First-principles data

YZrNi4Al2 (No. 187), on the lattice of ScZrNi4Al2; WC; density of states within about 0.2 eV of the Fermi level: 0.708 states/eV per atom
Hf3N2 (No. 166), on the lattice of Ti3N2; DFT-PBEsol; density of states within about 0.2 eV of the Fermi level: 0.344 states/eV per atom; Drude plasma energy (mean over directions): 4.007 eV; Drude plasma energy (in the basal plane): 3.503 eV; Drude plasma energy (along c): 4.860 eV; resistivity times mean free path, ρλ (mean over directions): 15.74 10⁻¹⁶ Ω m²; resistivity times mean free path, ρλ (in the basal plane): 17.39 10⁻¹⁶ Ω m²
GeSiCSn (R3m); MS2; density of states within about 0.2 eV of the Fermi level: 0.025 states/eV per atom
TaNbSiC3 (No. 156); HISS; density of states within about 0.2 eV of the Fermi level: 0.306 states/eV per atom; shear modulus (Hill average): 94.90 GPa; Young's modulus (Hill average): 249.8 GPa; elastic constant C11: 407.5 GPa; elastic constant C12: 130.9 GPa; elastic constant C13: 134.3 GPa
YSc2Ni3 (P4/mmm); DFT-r2SCAN; density of states within about 0.2 eV of the Fermi level: 0.651 states/eV per atom; Drude plasma energy (mean over directions): 5.753 eV; Drude plasma energy (in the basal plane): 5.901 eV; Drude plasma energy (along c): 5.445 eV; resistivity times mean free path, ρλ (mean over directions): 8.420 10⁻¹⁶ Ω m²; resistivity times mean free path, ρλ (in the basal plane): 8.212 10⁻¹⁶ Ω m²
tungsten disulfide (No. 186), on the lattice of SnS2; rVV10; density of states within about 0.2 eV of the Fermi level: 0.796 states/eV per atom
PtNi5 (No. 187), +0.75% biaxial strain in the (0001) plane; DFT (LDA); density of states within about 0.2 eV of the Fermi level: 1.978 states/eV per atom; spin polarisation near the Fermi level: -79.74 %; largest spin moment on one atom: 0.654 μB; energy relative to the unstrained cell: 1.440 meV/atom; mean in-plane stress, positive in tension: 2.984 GPa
W2MoGeC4 (P3m1), on the lattice of W2MoSiC4; HSE12s+SOC; density of states within about 0.2 eV of the Fermi level: 0.341 states/eV per atom
cadmium selenide (No. 194); DFT (LDA); density of states within about 0.2 eV of the Fermi level: 0.077 states/eV per atom
YV2Ge2 (No. 139); LAK; density of states within about 0.2 eV of the Fermi level: 0.350 states/eV per atom
AuInTe2 (No. 160); DFT-r2SCAN; density of states within about 0.2 eV of the Fermi level: 0.213 states/eV per atom; mean Fermi velocity: 4.109 10⁵ m/s
RbPtF6 (No. 166); HSE12 (remark: doubtful: the cell's symmetry or starting geometry may have kept it from a lower structure); density of states within about 0.2 eV of the Fermi level: 0.745 states/eV per atom
CaHg (No. 63), on the lattice of CaZn; DFT-r2SCAN; density of states within about 0.2 eV of the Fermi level: 0.712 states/eV per atom; mean Fermi velocity: 4.816 10⁵ m/s
In5Al (C2/m), on the lattice of In5Sn; DFT-PBEsol; density of states within about 0.2 eV of the Fermi level: 0.460 states/eV per atom; Drude plasma energy (mean over directions): 10.01 eV; resistivity times mean free path, ρλ (mean over directions): 7.496 10⁻¹⁶ Ω m²
BaRh2Ga3 (No. 191); DFT-r2SCAN; density of states within about 0.2 eV of the Fermi level: 0.691 states/eV per atom
Au2AgSn (No. 123); DFT-PBEsol; density of states within about 0.2 eV of the Fermi level: 0.276 states/eV per atom; mean Fermi velocity: 10.12 10⁵ m/s; shear modulus (Hill average): 23.91 GPa; Young's modulus (Hill average): 67.11 GPa; elastic constant C11: 123.2 GPa; elastic constant C12: 110.8 GPa
Co3PtNi2 (No. 156); DFT-r2SCAN; density of states within about 0.2 eV of the Fermi level: 0.904 states/eV per atom; spin polarisation near the Fermi level: -68.87 %; largest spin moment on one atom: 2.036 μB
germanium diselenide (No. 166), on the lattice of HfSe2; DFT (LDA); density of states within about 0.2 eV of the Fermi level: 0.685 states/eV per atom; mean Fermi velocity: 2.911 10⁵ m/s
MgYPdRh (No. 216), on the lattice of MgYPdAg; sX-LDA; density of states within about 0.2 eV of the Fermi level: 0.414 states/eV per atom; mean Fermi velocity: 6.060 10⁵ m/s
MgSc2In (No. 123); SG4; density of states within about 0.2 eV of the Fermi level: 0.893 states/eV per atom; mean Fermi velocity: 2.656 10⁵ m/s; shear modulus (Hill average): 38.15 GPa; Young's modulus (Hill average): 95.30 GPa; elastic constant C11: 113.3 GPa; elastic constant C12: 18.73 GPa
ScCdGa (No. 187), on the lattice of ScAgGa; DFT-PBEsol; density of states within about 0.2 eV of the Fermi level: 0.639 states/eV per atom; mean Fermi velocity: 4.695 10⁵ m/s; Drude plasma energy (mean over directions): 4.821 eV; Drude plasma energy (in the basal plane): 4.412 eV; Drude plasma energy (along c): 5.550 eV; resistivity times mean free path, ρλ (mean over directions): 11.25 10⁻¹⁶ Ω m²
Y4SiSeS2 (No. 10); AM05; density of states within about 0.2 eV of the Fermi level: 0.343 states/eV per atom
Co2FeSi (No. 225), +2.25% biaxial strain in the (001) plane; WC; density of states within about 0.2 eV of the Fermi level: 1.149 states/eV per atom; mean Fermi velocity: 2.162 10⁵ m/s; spin polarisation near the Fermi level: -66.59 %; largest spin moment on one atom: 2.747 μB [measured: unstrained Co2FeSi (L2_1 full Heusler, Fm-3m): ordered moment 2.6 μB (for Fe, 300 K, XMCD at L2)]
Cu2In (No. 15), +2.4% biaxial strain in the (010) plane, other dimensions held; DFT-HSE06; density of states within about 0.2 eV of the Fermi level: 0.256 states/eV per atom; energy relative to the unstrained cell: 10.46 meV/atom; mean in-plane stress, positive in tension: 4.300 GPa